Simulation summary

Crystal, Symmetry, System, Theory, Remark, Result, expt.
V2Ni2PtPd, #25, -1.5% biaxial strain in the (100) plane, CHGNet 0.3.0 (machine-learned potential), without LO-TO splitting, highest Γ-point phonon frequency 218 cm⁻¹, -
Zn2GeO4, #121, -, r2SCAN, -, ε(0) 7.0, "Zn2GeO4 (R-3): static permittivity = 7.02 (polycrystal, infrared dispersion analysis)"
RuRhInSn, #216, -, HISS, -, volume per atom 16.0 Å³/atom, -
HfZr2Ti3Nb3Ga3, Cmm2, -, PET-OMAD-S (machine-learned potential), -, volume per atom 17.5 Å³/atom, -
Ba3HgN2O, #123, -, r2SCAN, -, lowest ω_opt(Γ) (< 0 if imaginary) 52.14 cm⁻¹, -
CdHg3Zn4Se8, P3m1, -, HSE06, -, theoretical bandgap energy 0.69 eV, -
Pd, -, +1.5% biaxial strain in the (111) plane, r2SCAN, -, basal-plane ρλ 4.844 10⁻¹⁶ Ω m²; ρλ product along [001] 3.697 10⁻¹⁶ Ω m²; E(ε) − E(0) 4.854 meV atom⁻¹; half-trace of the in-plane stress tensor (compression negative) 3.469 GPa, -
In2BNP2, #8, -0.75% uniaxial strain along [001], MACE-MPA-0 (machine-learned potential), -, lowest ω_opt(Γ) (< 0 if imaginary) 67.95 cm⁻¹, -